Calculated properties

Formula  Space group  Theory  Remark  Enthalpy of formation [eV atom⁻¹]  measured
TlCu<sub>2</sub>BSe<sub>4</sub>  I-4  WC  -  -0.14  -
Ac<sub>2</sub>MgO<sub>4</sub>  I4/mmm  MACE-MPA-0 (machine-learned potential)  -  -3.26  -
Pd2Ni2GeSi  P4mm  HSE06  -  -0.67  -
ordered Ca<sub>2</sub>SnTe<sub>0.5</sub>Se<sub>2.5</sub>  C2/m  r2SCAN  -  -1.58  -
VCu<sub>3</sub>S<sub>2</sub>Te<sub>2</sub>  Cmm2  PBEsol  -  -0.42  -
Cu<sub>2</sub>GeS<sub>3</sub>  Imm2  LDA  doubtful: it includes the strain energy of another functional's geometry  -0.44  Cu2GeS3 (Cc): formation enthalpy = -213.7 kJ/mol (298 K, EMF with Cu4RbCl3I2 solid electrolyte)
Al<sub>3</sub>InN<sub>3</sub>P  P3m1  HSE06  -  -0.66  -
Pt<sub>4</sub>Ti<sub>2</sub>HfAs<sub>4</sub>  I-42m  PET-MAD-S 1.6 (machine-learned potential)  -  -0.85  -